{"compound": "N3TaZn2", "space_group": "Cmc21", "system": "Fe_Zn defect, chemical potentials set by the host's decomposition products", "method": "r2SCAN with HSE06 band edges", "defect formation energy of the +4 charge state for EF at the valence band edge [eV]": -0.61}
{"compound": "AlNi2Pt2Ti2Zn", "space_group": "P-4m2", "method": "DFT (r2SCAN)", "principal EFG component Vzz at the Pt site [×10²¹ V/m²]": -2.06, "(Vxx − Vyy)/Vzz at the Pt site": 0.90}
{"compound": "Cu2O2PuS2Y", "space_group": "P4mm", "method": "DFT (r2SCAN)", "principal EFG component Vzz at the O site [×10²¹ V/m²]": -1.30, "(Vxx − Vyy)/Vzz at the O site": 0.03, "modulus of the oxygen nuclear quadrupole coupling e²Qq/h [MHz]": 0.806, "highest NQR transition frequency for O [MHz]": 0.242}
{"compound": "Co2Te2Y5", "space_group": "Cmcm", "method": "DFT (r2SCAN)", "mean-field estimate of the ordering temperature [K]": 886, "Weiss temperature [K]": 885, "magnon energy bandwidth [meV]": 694}
{"compound": "InSbTe2", "space_group": "P21/m", "method": "r2SCAN+rVV10", "daylight transmission at 10 nm thickness [%]": 20}
{"compound": "CuO6PtW", "space_group": "Pc", "method": "DFT (r2SCAN)", "u_rms(Cu) along a at 298 K [Å]": 0.074, "rms displacement of Cu along the b axis at 298 K [Å]": 0.074, "square root of the c-axis mean-square displacement (MSD) of Cu at 298 K [Å]": 0.061, "u_rms(Pt) along a at 298 K [Å]": 0.055, "rms displacement of Pt along the b axis at 298 K [Å]": 0.055, "square root of the c-axis mean-square displacement (MSD) of Pt at 298 K [Å]": 0.048}
{"compound": "α-gold monoselenide", "space_group": "C2/m", "system": "CB electrons", "method": "r2SCAN+SOC", "remark": "The undoped crystal's own electrons and holes change the coefficient by 10 μV/K or more up to 10²⁰ per cm³ at 300 K, up to 10²¹ at 600 K and up to 10²¹ at 900 K, and the second set's often at heavier doping and lower temperature too. Those values hang on the overlap, and on giving electrons and holes the same relaxation time. r2SCAN can close a real gap. HSE06 gives these bands no gap", "S at carrier concentration 1e+18 cm⁻³ and T = 300 K [μV K⁻¹]": -4, "S at carrier concentration 1e+19 cm⁻³ and T = 300 K [μV K⁻¹]": -4, "S at carrier concentration 1e+20 cm⁻³ and T = 300 K [μV K⁻¹]": -5}
{"compound": "IrV5", "space_group": "Cmmm", "method": "DFT (r2SCAN)", "principal EFG component Vzz at the Ir site [×10²¹ V/m²]": 25.4, "(Vxx − Vyy)/Vzz at the Ir site": 0.19, "modulus of the iridium nuclear quadrupole coupling e²Qq/h [MHz]": 501, "highest NQR transition frequency for Ir [MHz]": 252}
{"compound": "Ga2Ir2Y", "space_group": "I4/mmm", "system": "193Ir Mössbauer spectroscopy", "method": "DFT (r2SCAN)", "quadrupole splitting (QS) at the Ir site [mm/s]": -2.29, "principal EFG component Vzz at the Ir site [×10²¹ V/m²]": -14.8, "(Vxx − Vyy)/Vzz at the Ir site": 0.00}
{"compound": "CaMoO3", "space_group": "P-1", "method": "r2SCAN+U shifted to the HSE06 gap", "index of refraction at 589 nm": 2.41}
{"compound": "Pd3AuIn", "space_group": "Cmcm", "method": "DFT (r2SCAN)", "principal EFG component Vzz at the Au site [×10²¹ V/m²]": -13.7, "(Vxx − Vyy)/Vzz at the Au site": 0.29, "modulus of the gold nuclear quadrupole coupling e²Qq/h [MHz]": 182, "highest NQR transition frequency for Au [MHz]": 92.1}
{"compound": "AlFeHf", "space_group": "Imma", "method": "r2SCAN+SOC", "Hf orbital moment for magnetization along the b axis [μ_B]": -0.055, "Al orbital moment for magnetization along the b axis [μ_B]": -0.008, "orbital contribution to the Hf magnetic moment with spins oriented along the a axis [μ_B]": -0.051, "orbital contribution to the Al magnetic moment with spins oriented along the a axis [μ_B]": -0.004}
{"compound": "B3Ir3Sc", "space_group": "P63/m", "system": "193Ir Mössbauer spectroscopy", "method": "DFT (r2SCAN)", "quadrupole splitting (QS) at the Ir site [mm/s]": 2.50, "principal EFG component Vzz at the Ir site [×10²¹ V/m²]": 16.1, "(Vxx − Vyy)/Vzz at the Ir site": 0.24}
{"compound": "Sr3Ir4Al4", "space_group": "I-43m", "method": "DFT (r2SCAN)", "modulus of the iridium nuclear quadrupole coupling e²Qq/h [MHz]": 312, "highest NQR transition frequency for Ir [MHz]": 156}
{"compound": "CCa2Ir", "space_group": "P4/mmm", "system": "193Ir Mössbauer spectroscopy", "method": "DFT (r2SCAN)", "quadrupole splitting (QS) at the Ir site [mm/s]": -13.69, "principal EFG component Vzz at the Ir site [×10²¹ V/m²]": -88.8, "(Vxx − Vyy)/Vzz at the Ir site": 0.00}
{"compound": "IrPtZn6", "space_group": "Pmm2", "system": "193Ir Mössbauer spectroscopy", "method": "DFT (r2SCAN)", "quadrupole splitting (QS) at the Ir site [mm/s]": 0.80, "principal EFG component Vzz at the Ir site [×10²¹ V/m²]": 4.53, "(Vxx − Vyy)/Vzz at the Ir site": 0.96}
{"compound": "rhombohedral germanium telluride", "measured": "bulk modulus 36.7 GPa (resonant ultrasound spectroscopy at room temperature)", "method": "vdW-DF3-opt2, Reuss's bound, as under hydrostatic pressure", "bulk modulus K [GPa]": 35}
{"compound": "Nb4O15Sr5", "space_group": "P-3c1", "system": "CB electrons", "method": "HSE06+SOC", "(S²σ/τ)_max at T = 300 K [×10¹⁰ W/(m K² s)]": 21, "(S²σ/τ)_max at T = 600 K [×10¹⁰ W/(m K² s)]": 40, "(S²σ/τ)_max at T = 900 K [×10¹⁰ W/(m K² s)]": 52}
{"compound": "Br2I2K2Ni", "space_group": "Fmmm", "method": "r2SCAN+U+rVV10", "electron effective mass along the a axis [m₀]": 33}
{"compound": "CoCrFeO4", "space_group": "Imma", "measured": "CoCrFeO4 (spinel, Fd-3m): Curie temperature 420 K", "method": "DFT (r2SCAN)", "TC [K]": 477, "mean-field estimate of the ordering temperature [K]": 616, "Weiss temperature [K]": -626, "magnon energy bandwidth [meV]": 99, "spin wave stiffness D [meV Å²]": 1740, "exchange stiffness A [pJ/m]": 9.5}
{"compound": "MnRh2Zn", "space_group": "Fm-3m", "method": "r2SCAN+SOC", "m_orb(Mn) for M ∥ [1 1 −1] [μ_B]": 0.024, "m_orb(Rh) for M ∥ [1 1 −1] [μ_B]": -0.009, "m_orb(Mn) for M ∥ [1 −1 0] [μ_B]": 0.026, "m_orb(Rh) for M ∥ [1 −1 0] [μ_B]": 0.005}
{"compound": "I4/m Ga2Te5(100) on Pnnm Bi2O2S(021)", "method": "r2SCAN+rVV10 with HSE06 band edges", "conduction band offset Ec(Ga2Te5) − Ec(Bi2O2S) [eV]": -0.36}
{"compound": "Ba3N2Sb2Sr3", "space_group": "P63/mmc", "system": "H_i defect, in the growth limit that most favours this defect", "method": "r2SCAN+rVV10 with HSE06 band edges", "defect formation energy of the +1 charge state for EF at the valence band edge [eV]": -0.50}
{"compound": "y-yttrium pyrosilicate", "system": "vanadium substituting for Y, in the growth limit that most favours this defect", "method": "r2SCAN with HSE06 band edges", "remark": "further charges may be stable", "defect formation energy with EF halfway between the VBM and CBM [eV]": 1.26}
{"compound": "Ba2ZnPtO6", "space_group": "Fm-3m", "method": "DFT (r2SCAN)", "spin wave stiffness D [meV Å²]": 323, "exchange stiffness A [pJ/m]": 1.9}
{"compound": "tetragonal europium orthovanadate", "space_group": "I41/amd", "system": "at the r2SCAN geometry", "method": "CAM-B3LYP", "calculated smallest direct band-gap energy Eg,dir [eV]": 6.95}
{"compound": "GdNa2O4Tl", "space_group": "Fmmm", "method": "r2SCAN+SOC", "Gd orbital moment for magnetization along the b axis [μ_B]": 0.018, "orbital contribution to the Gd magnetic moment with spins oriented along the a axis [μ_B]": 0.017}
{"compound": "NbPtGe", "space_group": "Pnma", "method": "DFT (r2SCAN)", "principal EFG component Vzz at the Pt site [×10²¹ V/m²]": -3.87, "(Vxx − Vyy)/Vzz at the Pt site": 0.19}
{"compound": "CdIn4As4S", "space_group": "R3m", "method": "r2SCAN+rVV10", "square root of the c-axis mean-square displacement (MSD) of Cd at 298 K [Å]": 0.123, "298 K rms displacement ⟨u_⊥c²⟩^(1/2) of cadmium atoms [Å]": 0.138, "square root of the c-axis mean-square displacement (MSD) of In at 298 K [Å]": 0.120, "298 K rms displacement ⟨u_⊥c²⟩^(1/2) of indium atoms [Å]": 0.118, "square root of the c-axis mean-square displacement (MSD) of As at 298 K [Å]": 0.112, "298 K rms displacement ⟨u_⊥c²⟩^(1/2) of arsenic atoms [Å]": 0.112}
{"compound": "Tb5Au2Bi", "space_group": "I4/mcm", "method": "DFT (r2SCAN)", "principal EFG component Vzz at the Au site [×10²¹ V/m²]": -16.0, "(Vxx − Vyy)/Vzz at the Au site": 0.70, "modulus of the gold nuclear quadrupole coupling e²Qq/h [MHz]": 212, "highest NQR transition frequency for Au [MHz]": 114}
{"compound": "cubic perovskite AgF3Zn", "system": "holes in the valence band", "method": "HSE06+SOC", "S at carrier concentration 1e+18 cm⁻³ and T = 600 K [μV K⁻¹]": 910, "S at carrier concentration 1e+19 cm⁻³ and T = 600 K [μV K⁻¹]": 712, "S at carrier concentration 1e+20 cm⁻³ and T = 600 K [μV K⁻¹]": 513, "S at carrier concentration 1e+21 cm⁻³ and T = 600 K [μV K⁻¹]": 316}
{"compound": "Co2Ga3Sc", "space_group": "Cmcm", "method": "r2SCAN+SOC", "orbital contribution to the Co magnetic moment with spins oriented along the a axis [μ_B]": 0.048, "Co orbital moment for magnetization along the b axis [μ_B]": 0.035}